We ran hybrid DFT (HSE06) on ScGaN$_{2}$ (Amm2, orthorhombic) and found that its calculated lowest direct bandgap is 1.990 eV.

We ran evGW0@r²SCAN on Al$_{2}$PSb (Cm, monoclinic) and found that its calculated lowest direct bandgap is 1.776 eV.

We ran B3LYP on PtO2 (P63mc) (-2% biaxial strain in the (0001) plane) and found that its calculated lowest direct bandgap is 3.818 eV.

Measurements on unstrained SrTiO3 (cubic perovskite, Pm-3m) find a smallest direct gap of 3.75 eV. When SrTiO$_{3}$ (R$\bar{3}$, rhombohedral) ((10$\bar{1}$0) plane strained biaxially by +3%, remaining dimensions unchanged) is calculated with hybrid DFT (HSE06), the calculated lowest direct bandgap is 5.278 eV.

When Tl2BiOF5 (I4mm) is calculated with hybrid DFT (HSE06), the calculated lowest direct bandgap is 3.663 eV.

Experiment gives ZrW2O8 (P213) an optical gap of 4.0 eV (at an unstated temperature). When ZrW$_{2}$O$_{8}$ (C2/m, monoclinic) is calculated with hybrid DFT (HSE06), the calculated lowest direct bandgap is 4.926 eV.

When Sc$_{4}$O$_{4}$I$_{3}$Br (Cm, monoclinic) is calculated with HSE06+D3(BJ), the calculated lowest direct bandgap is 3.392 eV.

When BaNiO3 (P63mc) is calculated with hybrid DFT (HSE06), the calculated lowest direct bandgap is 3.282 eV.

We ran HISS on AuGaSe$_{2}$ (P$\bar{4}$m2, tetragonal) (lattice fixed to that of AgGaSe$_{2}$) and found that its calculated lowest direct bandgap is 0.427 eV.

When BeCd$_{3}$TeS$_{3}$ (R3m, rhombohedral) is calculated with GW (G0W0@r²SCAN), the calculated lowest direct bandgap is 2.258 eV.

When LiAlS$_{2}$ (P6$_{3}$/mmc, hexagonal) is calculated with GW (G0W0@LDA), the calculated lowest direct bandgap is 3.661 eV.

When CdPtSn2O6 (Cmmm) (+1.5% uniaxial strain along [001], other dimensions held) is calculated with hybrid DFT (HSE06) (remark: doubtful), the calculated lowest direct bandgap is 1.402 eV.

In experiments on SrO (NaCl type, Fm-3m), the smallest direct gap is 5.79 eV (single crystal, 2 K, direct gap at X point). We ran WC on SrO (P4$_{2}$/mnm, tetragonal) and found that its calculated lowest direct bandgap is 2.325 eV.

As measured, AlAs (F-43m) has a smallest direct gap of 3.0 eV (zincblende). When AlAs is calculated with DFT-PBEsol, the calculated lowest direct bandgap is 1.896 eV.

Experiment gives Ga2Te5 (I4/m) a smallest direct gap of 1.36 eV (film, optical absorption corrected for scattering). We ran AM05 on Ga2Te5 (I4/m) (+1.2% uniaxial strain along [001]) and found that its calculated lowest direct bandgap is 0.910 eV.

When CuAlSnSe$_{4}$ (I$\bar{4}$, tetragonal) (-1% biaxial strain parallel to (001)) is calculated with hybrid DFT (HSE06), the calculated lowest direct bandgap is 1.748 eV, the energy difference ΔE with respect to the unstrained lattice is 0.786 meV per atom and the avg. in-plane stress (+ = tension) is -0.502 GPa.

When Y$_{2}$Ge$_{2}$O$_{7}$ (C2/m, monoclinic) is calculated with DFT (LDA), the calculated lowest direct bandgap is 4.236 eV.

When KSrP (R-3m) is calculated with DFT (LDA), the calculated lowest direct bandgap is 0.695 eV.

We ran hybrid DFT (HSE06) on Rb4SSe (R-3m) and found that its calculated lowest direct bandgap is 2.911 eV.

As measured, unstrained PbTe (rocksalt, Fm-3m) has a smallest direct gap of 0.32 eV (300 K, direct). We ran TM on PbTe (P6$_{3}$/mmc, hexagonal) (+2.4% biaxial strain parallel to (11$\bar{2}$0)) (remark: doubtful: the gap is so narrow that the bands may be crossed or inverted) and found that its calculated lowest direct bandgap is 0.383 eV.

When Mg$_{4}$N$_{2}$BrI (R$\bar{3}$m, rhombohedral) is calculated with r²SCAN+SOC, the calculated lowest direct bandgap is 0.698 eV.

We ran HLE17 on BeHgS$_{2}$ (Cm, monoclinic) and found that its calculated lowest direct bandgap is 1.827 eV.

We ran hybrid DFT (HSE06) on CdZnS$_{2}$ (I$\bar{4}$2d, tetragonal) (lattice fixed to that of MgZnS$_{2}$) and found that its calculated lowest direct bandgap is 2.818 eV.

Measurements on Ga0.2In0.8P (alloy, F-43m) find a band gap of 1.54 eV (single crystal, 300 K, direct, absorption). We ran GW (G0W0@r²SCAN) on In$_{4}$GaP$_{5}$ (R3m, rhombohedral) and found that its calculated lowest direct bandgap is 1.352 eV.

We ran DD-r²SCANH+SOC on Pb$_{3}$Bi$_{2}$S$_{6}$ (R$\bar{3}$m, rhombohedral) (lattice fixed to that of Pb$_{3}$Bi$_{2}$Se$_{6}$) and found that its calculated lowest direct bandgap is 0.825 eV.

We ran hybrid DFT (HSE06) on Ba$_{4}$SnSiO$_{8}$ (Pm, monoclinic) and found that its calculated lowest direct bandgap is 4.948 eV.

We ran hybrid DFT (HSE06) on In$_{5}$N$_{2}$P$_{2}$As (Imm2, orthorhombic) and found that its calculated lowest direct bandgap is 0.302 eV.

When GeS$_{2}$ (P3$_{1}$21, trigonal) (-1.5% biaxial strain parallel to (0001)) is calculated with hybrid DFT (HSE06), the calculated lowest direct bandgap is 3.067 eV, the energy difference ΔE with respect to the unstrained lattice is 2.057 meV per atom and the avg. in-plane stress (+ = tension) is -0.963 GPa.

When CaGaH$_{5}$ (P2$_{1}$, monoclinic) ((001) plane strained biaxially by +3%, remaining dimensions unchanged) is calculated with DD-r²SCANH+SOC, the calculated lowest direct bandgap is 5.114 eV.

When B$_{3}$As$_{2}$Sb (I$\bar{4}$m2, tetragonal) (+2% biaxial strain parallel to (001)) is calculated with GW (G0W0@PBEsol), the calculated lowest direct bandgap is 1.164 eV.

We ran evGW0@PBEsol on AlB$_{2}$N$_{3}$ (Cmc2$_{1}$, orthorhombic) (at a pressure of 12 GPa) and found that its calculated lowest direct bandgap is 6.482 eV.

When Cs$_{2}$AgTaSe$_{4}$ (Fddd, orthorhombic) is calculated with hybrid DFT (HSE06), the calculated lowest direct bandgap is 3.098 eV.